First-principles data

compound & symmetry & system & measured & theory & remark & highest optical phonon frequency at Γ [1/cm] \\
\hline
Mg$_{4}$SSe$_{2}$Te & #115 & +1.6% strain along [110], no Poisson relaxation & - & r2SCAN meta-GGA & without LO-TO splitting & 336 \\
ordered In$_{0.2}$Ga$_{0.8}$P & #119 & - & - & r2SCAN meta-GGA & without LO-TO splitting & 381 \\
theta-aluminium oxide & #12 & uniaxial strain ε = +2.4% along [100] & unstrained Al2O3 (corundum, R-3c): highest zone-centre phonon = 751 cm⁻¹ (ceramic, Raman backscattering) & r2SCAN meta-GGA & without LO-TO splitting & 849 \\
Al$_{2}$SiO$_{5}$ & #63 & - & - & r2SCAN meta-GGA & without LO-TO splitting & 1005 \\
Zr$_{3}$S$_{2}$Se$_{4}$ & #146 & uniaxial strain ε = +2% along [0001] & - & HSE06+D3 & without LO-TO splitting & 314 \\
ScSbSe & #139 & - & - & DFT (PBEsol) & without LO-TO splitting & 221 \\
Mg$_{4}$TaNbN$_{6}$ & #8 & pressurized to 7.5 GPa & - & r2SCAN meta-GGA & without LO-TO splitting & 854 \\
Au2InSn3 & P-4m2 & - & - & DFT (PBEsol) & without LO-TO splitting & 148 \\
VCo$_{3}$Al$_{2}$ & #123 & in the unit cell of ZrCo$_{3}$Al$_{2}$ & - & DFT (PBEsol) & without LO-TO splitting & 291 \\
Cs2PdF6 & P-3m1 & at 5 GPa & - & DFT (PBEsol) & without LO-TO splitting & 592 \\
Rb$_{2}$NaP & #194 & under biaxial strain of -0.75% in the (0001) plane & - & DFT-LDA & without LO-TO splitting & 188 \\
CrB-type YGe & Cmcm & -1.6% biaxial strain in the (001) plane & - & DFT (PBEsol) & without LO-TO splitting & 224 \\
Na4LiI5 & Immm & - & - & HSE06 hybrid DFT & without LO-TO splitting & 203 \\
TaCr$_{2}$ & #227 & under biaxial strain of +0.75% in the (111) plane & - & PET-OMat-S (machine-learned potential) & without LO-TO splitting & 398 \\
IrAgCu$_{3}$ & #8 & under biaxial strain of +1.2% in the (001) plane & - & PET-OMAD-S (machine-learned potential) & without LO-TO splitting & 245 \\
MgAu$_{2}$F$_{8}$ & #12 & under biaxial strain of -4.5% in the (001) plane & - & rVV10 & without LO-TO splitting & 636 \\
PbMgC2O6 & R-3 & on the lattice of BaMgC2O6 & - & r2SCAN meta-GGA & without LO-TO splitting & 1412 \\
HfZrN$_{2}$O & #107 & - & - & PET-OMAD-S (machine-learned potential) & without LO-TO splitting & 761 \\
dimolybdenum nitride & #162 & - & - & DFT (PBEsol) & without LO-TO splitting & 626 \\
VNi$_{2}$Ag & #123 & - & - & DFT (PBEsol) & without LO-TO splitting & 291 \\
magnesium metavanadate & #12 & - & highest zone-centre phonon = 922 cm⁻¹ (monoclinic brannerite-type, powder, 300 K, Raman) & PET-OMat-S (machine-learned potential) & without LO-TO splitting & 961 \\
Mg$_{2}$Pb$_{2}$SSe$_{3}$ & #156 & - & - & HSE06 hybrid DFT & without LO-TO splitting & 317 \\
strontium peroxide & #63 & uniaxial strain ε = -3% along [100] & unstrained SrO2 (I4/mmm): highest zone-centre phonon = 865 cm⁻¹ (powder, Raman) & r2SCAN meta-GGA & without LO-TO splitting & 884 \\
TaW$_{2}$Mo & #71 & pressurized to 16 GPa & - & HISS & without LO-TO splitting & 292 \\
scheelite-type calcium molybdate & - & uniaxial strain ε = +1% along [001] & unstrained CaMoO4 (I41/a): highest zone-centre phonon = 877 cm⁻¹ (Raman spectroscopy) & DFT (PBEsol) & without LO-TO splitting & 878 \\
Y2ZnAl6 & C2/m & - & - & PET-MAD-S 1.6 (machine-learned potential) & without LO-TO splitting & 349 \\
iron diboride & #191 & - & - & PET-OMat-S (machine-learned potential) & without LO-TO splitting & 826 \\
Cd$_{2}$PbZnSTe$_{3}$ & #38 & in the unit cell of Cd$_{2}$HgZnSTe$_{3}$ & - & PET-OMat-S (machine-learned potential) & without LO-TO splitting & 234 \\
B19 MoRh & Pmma & +4.5% shear strain between [100] and [001] & - & DFT (PBEsol) & without LO-TO splitting & 239 \\
BaSrSeSO$_{8}$ & #156 & under biaxial strain of +1% in the (10$\bar{1}$0) plane & - & DFT (PBEsol) & without LO-TO splitting & 1133 \\
silver aluminium telluride & #115 & - & - & DFT (PBEsol) & without LO-TO splitting & 336 \\
Sc$_{2}$InAlN$_{4}$ & #65 & - & - & DFT-LDA & without LO-TO splitting & 673 \\